Q: What does GGA-PBEsol give for the cesium scandium chloride CsScCl4 (P4_2/nmc)?
A: The mean atomic volume is 37 Å³ per atom.

Task: estimate the PET-OMAD-S (machine-learned potential) result for CSi5 (Imm2).
Answer: mean atomic volume 16 Å³ per atom

Q: What does GGA-PBE give for Be2NiZnAl2 (Pm) (at 12 GPa)?
A: The mean atomic volume is 12 Å³ per atom.

Task: estimate the MACE-MPA-0 (machine-learned potential) result for AlBN2 (R3m).
Answer: mean atomic volume 8 Å³ per atom

Q: What does AM05 give for CoAgCu2 intermetallic (Pmm2) (+0.8% [001] uniaxial strain)?
A: The mean atomic volume is 13 Å³ per atom.

Task: estimate the PBE+D3(BJ) result for NbReS2Se2 (R3m) (P = 1 GPa).
Answer: mean atomic volume 18 Å³ per atom

Q: What does PBE+D3(BJ) give for HfSSe (P3m1)?
A: The mean atomic volume is 23 Å³ per atom.

Task: estimate the GGA-PBE result for brookite (TiO2) (-0.5% [010] uniaxial strain).
Answer: mean atomic volume 11 Å³ per atom
Measurements on unstrained TiO2 (Pbca) find a volume of 10.72 Å³/atom (diffraction).

Q: What does PET-OMAD-S (machine-learned potential) give for Bi-IV ((100) plane strained biaxially by +0.5%)?
A: The mean atomic volume is 31 Å³ per atom.
Experiment gives unstrained Bi (R-3m) a volume of 35.38 Å³/atom (diffraction).

Task: estimate the MS2 result for monoclinic Cr3Se4 (-2% [010] uniaxial strain).
Answer: mean atomic volume 19 Å³ per atom

Task: estimate the GGA-PBEsol result for PbHgSeTe (P3m1).
Answer: mean atomic volume 36 Å³ per atom

Task: estimate the PET-MAD-S 1.6 (machine-learned potential) result for the niobium tungsten oxide Nb3WO8 (P2/m).
Answer: mean atomic volume 12 Å³ per atom